Calculations on TlCdRhCl6 (P312) with PBEsol (remark: without LO-TO splitting) yield a top zone-centre optical mode of 322 cm^-1.
With HSE06, we obtain for Cu2CdGeSe2Te2 (#42) a mean atomic volume of 26.1 Å^3/atom.
With r2SCAN+rVV10, we obtain for CaV2O4 (#227) a mean atomic volume of 11.8 Å^3/atom. In experiments on CaV2O4 (Pnma), the volume is 10.54 Å³/atom (diffraction).
With MACE-MPA-0 (machine-learned potential), we obtain for ZnCdSn2P3As (P1) an isotropic shear modulus μ (Hill approximation) of 23.95 GPa, a VRH Young's modulus of 63.86 GPa, a ν (Hill average) of 0.333, a speed of sound (longitudinal, polycrystalline) of 4.484 km/s, an aggregate shear-wave velocity VS of 2.243 km/s and a Debye temperature ΘD from the average sound velocity of 254.8 K.
Calculations on LaRhGe (#129) with PET-OMat-S (machine-learned potential) yield a formation energy per atom of -0.87 eV/atom.
Calculations on LaInS3 (#62) with r2SCAN yield a mean atomic volume of 23.6 Å^3/atom.
Calculations on K2AlF6 (#164) with r2SCAN yield a C33 of 48.42 GPa, a C44 of 15.98 GPa, a ν (Hill average) of 0.312, a speed of sound (longitudinal, polycrystalline) of 4.415 km/s, an aggregate shear-wave velocity VS of 2.310 km/s and a Debye temperature ΘD from the average sound velocity of 322.2 K.
With AM05, we obtain for Ga7N2P2As3 (#160) (+0.75% (0001) biaxial strain) a calculated band gap Eg of 0.00 eV.